Calculated properties

formula	symmetry	system	functional	result	experiment
Rb3As4OBr4Cl2F7	P1	(1-10) surface	r2SCAN	surface energy 0.08 J m⁻²	-
Zr12O23	P1	-	r2SCAN	rigidity modulus 85 GPa; modulus of elasticity 216 GPa	-
ZrNH	No. 216	-	r2SCAN	net spin moment 0.00 μB per atom	-
Cu2Ac2O5	No. 55	temperature: 300	Boltzmann equation in PET-OMat, on a structure that the potential relaxed and DFT didn't	direction-averaged lattice thermal conductivity at room temperature from the phonon BTE with a machine-learning interatomic potential 2.10 W/m·K; lattice contribution to the thermal conductivity at room temperature, maximum over all directions (Boltzmann transport, machine-learnt potential) 3.00 W/m·K; lowest directional lattice thermal conductivity at room temperature from the Boltzmann transport equation with a machine-learning interatomic potential 1.48 W/m·K; MLIP-based Boltzmann-transport lattice thermal conductivity anisotropy (highest/lowest direction) at room temperature 2.03; average isotopically pure lattice thermal conductivity at room temperature (BTE, machine-learning potential) 2.10 W/m·K; average phonon linewidth-to-frequency ratio at room temperature from the Boltzmann transport equation with a machine-learned interatomic potential 5.06 %	-
CaRh2Sb2	No. 129	-	r2SCAN	V/N 21.3 Å^3/atom	-
Ta2VO6	P42/mnm	-	r2SCAN+U with the gap of HSE06, with independent particles	193 nm k value of the film 1.19; Re(ñ) of the film at 193 nm 2.45	-
CuNb2HS4	Pmma	-	r2SCAN	V/N 18.0 Å^3/atom	-
π-phase SnSe	-	-	r2SCAN	V/N 28.6 Å^3/atom	SnSe (Fm-3m): volume = 27.27 Å³/atom (diffraction)